DFT results

Crystal, Space group, Functional, Formation energy [eV per atom], experiment
GeB₄Se₄, I4̄, r2SCAN+rVV10, -0.05, -
Ta4Be2C5, P-3m1, DFT (r2SCAN), -0.56, -
NbBe₂C₂, P6₃/mmc, DFT (r2SCAN), -0.36, -
Sb3AsO6, Pc, r2SCAN+rVV10, -1.39, -
CsNiPb4, I4/mcm, DFT (r2SCAN), -0.09, -
LiBe₂BS₄, I4̄, DFT (r2SCAN), -0.99, -
Bi12SnO20, I23, hybrid DFT (HSE06), -1.15, -
sodium metaniobate, Cmc2₁, r2SCANh, -2.67, NaNbO3 (Pbcm): formation enthalpy = -1315.9 kJ/mol (298 K)
Zr₃TiNb₂N, Fd3̄m, DFT (r2SCAN), -0.51, -
HgZnS₂, I4̄2d, r2SCAN+rVV10, -0.58, -
Li5SiSb4, P4/m, DFT (r2SCAN), -0.36, -
Ra₂ZrTiO₆, Fm3̄m, hybrid DFT (HSE06), -3.20, -
Lu₂Hf₅N₈, I4/mmm, DFT (r2SCAN), -1.89, -
CsZnTh₂SbTe₄, I4/mcm, DFT (r2SCAN), -1.08, -
LuBN₂, P2₁, DFT (r2SCAN), -1.58, -
Cu₃SeS₂, R3̄m, DFT (r2SCAN), -0.27, -
KNbWO₆, P2, r2SCAN+U, -2.60, -
NaCaAg₄, F4̄3m, DFT (r2SCAN), -0.18, -
Sc2S3, R-3c, r2SCAN+rVV10, -2.18, Sc2S3 (Fddd): formation enthalpy = -1171.5 kJ/mol (298 K)
ZnSc₈Hf₄Zr₂N₁₅, I4/m, DFT (r2SCAN), -1.99, -
ZnCoS₂, P4̄m2, r2SCAN+rVV10, -0.72, -
Tb3Ge2ReO12, C2/c, DFT (r2SCAN), -2.76, -
indium monoantimonide, -, DFT (r2SCAN), -0.25, "formation enthalpy = -31 kJ/mol (298 K, thermochemical tables)"
MoTc₃Rh₂Si₆, P3, DFT (r2SCAN), -0.55, -
Na₄SrBi₂, R3̄m, HSE06+D3, -0.65, -
PbBiHfO₄Cl, P2₁/c, r2SCAN+rVV10, -2.28, -
W₆O₁₅N, Pm, DFT (r2SCAN), -2.15, -
CsLaSiO₄, Pnma, DFT (r2SCAN), -3.07, -
PbNiO2, C2/c, r2SCAN+U, -1.04, -
Lu3NiC4, Immm, DFT (r2SCAN), -0.39, -
MgIn₂Ga₂O₇, P6₃mc, DFT (r2SCAN), -2.13, -
Sc2Mo7Ni, P4/mmm, DFT (r2SCAN), -0.07, -